With PBEsol+D3(BJ), we obtain for NaScOsH6 in F-43m an elastic constant C44 of 56.76 GPa, a Poisson's ratio (Hill average) of 0.230, a longitudinal speed of sound in a polycrystal of 5.202 km/s, a transverse speed of sound in a polycrystal of 3.082 km/s and an elastic Debye temperature of 506.0 K.

Calculations on zirconium germanate in Cmmm, no. 65 ((010) biaxial strain, ε = -0.75%) with DFT-r2SCAN yield a volume of 11.0 Å³/atom. When unstrained ZrGeO4 (I41/a) is measured, the volume is 10.41 Å³/atom (diffraction).

With DFT-PBEsol, we obtain for ordered Sn0.5Si0.125Ge0.375 in Cm, no. 8 (uniaxial strain ∥ [001]: +0.5%) a lowest optical phonon at the zone centre (negative if imaginary) of 36.13 cm⁻¹.

Calculations on silicon carbide in P42/mnm, no. 136 ((001) biaxial strain, ε = -0.8%) with SCAN yield an energy relative to the unstrained cell of 2.295 meV/atom and a mean in-plane stress, positive in tension of -4.035 GPa.

With DFT-r2SCAN, we obtain for the barium iridium oxide Ba2IrO4 in I4/mmm, no. 139 (strained +3.6% in shear between [100] and [001]) (remark: without LO-TO splitting) a highest zone-center phonon frequency of 551 cm-1.

Calculations on the palladium indium carbide Pd3InC in Pm-3m, no. 221 with SevenNet-l3i5 (machine-learned potential) yield a longitudinal speed of sound in a polycrystal of 4.411 km/s, a transverse speed of sound in a polycrystal of 1.489 km/s and an elastic Debye temperature of 204.3 K.

Calculations on strontium hafnate in Cmcm, no. 63 with DFT-HSE06 yield a theoretical band gap of 4.62 eV. Experimentally, SrHfO3 (cubic perovskite, Pm-3m) has a band gap of 6.1 eV.

Calculations on hafnon (hafnium orthosilicate) (uniaxial strain ∥ [001]: +1%) with DFT-PBEsol (remark: without LO-TO splitting) yield a highest zone-center phonon frequency of 1008 cm-1. When unstrained HfSiO4 (I41/amd) is measured, the highest zone-centre phonon is 1022 cm⁻¹ (powder, Raman spectroscopy).

With DFT-HSE06, we obtain for CeSnO4 in P4/mmm (-4.5% biaxial strain in the (001) plane, other dimensions held) (remark: without LO-TO splitting) a highest zone-center phonon frequency of 700 cm-1.

With MACE-MPA-0 (machine-learned potential), we obtain for the indium tin antimonide In2SnSb in R3m, no. 160 a bulk modulus of 32 GPa.

Calculations on intermetallic VWPt2 in C2/m, no. 12 with PBEsol+DMFT yield a largest lasting moment of a d shell in the paramagnet of 0.371 μB, a largest instantaneous moment of a d shell of 1.899 μB and a mass enhancement of the quasiparticles of 1.231.

With DFT-r2SCAN, we obtain for Bi2O2Sr2Te3 in C2/m, no. 12 a lowest optical phonon at the zone centre (negative if imaginary) of 44.74 cm⁻¹, a mean electronic relative permittivity of 11.16 and a long-wavelength refractive index (mean over directions) of 3.341.

With DFT-r2SCAN, we obtain for BeCu2SnTe4 in I-4 a theoretical band gap of 0.25 eV.

With DFT-HSE06, we obtain for CdHgSeTe in R3m, no. 160 a theoretical band gap of 0.19 eV.

With DFT-HSE06, we obtain for the nickel aluminum silicide NiAl4Si in P4/mmm, no. 123 an elastic constant C33 of 159.0 GPa, an elastic constant C44 of 62.40 GPa, a Poisson's ratio (Hill average) of 0.270, a longitudinal speed of sound in a polycrystal of 7.300 km/s, a transverse speed of sound in a polycrystal of 4.097 km/s and an elastic Debye temperature of 535.3 K.

Calculations on LiAlTe2 in I4/mcm with DFT-PBEsol yield a volume of 25.8 Å³/atom.

With DFT (LDA), we obtain for BGa3P4 in R3m, no. 160 a theoretical band gap of 0.74 eV.

Calculations on ScBi2O4Br in P4/mmm with DFT-r2SCAN yield a formation energy of -2.09 eV/atom.

With TASK, we obtain for cuprous telluride in C2/m, no. 12 a density of states within about 0.2 eV of the Fermi level of 0.231 states/eV per atom.

With MACE-MPA-0 (machine-learned potential), we obtain for Br2ClInSr in P21/m, no. 11 a bulk modulus of 15 GPa.

With DFT-HSE06, we obtain for Ge3NiSe2Te2 in Cm, no. 8 a theoretical band gap of 0.00 eV.

Calculations on the lithium copper vanadium selenide LiCu2VSe4 in P-42m, no. 111 with DFT-r2SCAN yield a volume of 23.8 Å³/atom.

Calculations on Hg2Mg2S3Se in R3m, no. 160 with DFT (LDA) yield a theoretical band gap of 0.26 eV.

With HSE06+D3(BJ), we obtain for the bismuth indium sulfide Bi3InS6 in R3m, no. 160 ((0001) biaxial strain, ε = +3%) a theoretical smallest direct gap of 1.064 eV, an energy relative to the unstrained cell of 15.06 meV/atom and a mean in-plane stress, positive in tension of 3.289 GPa.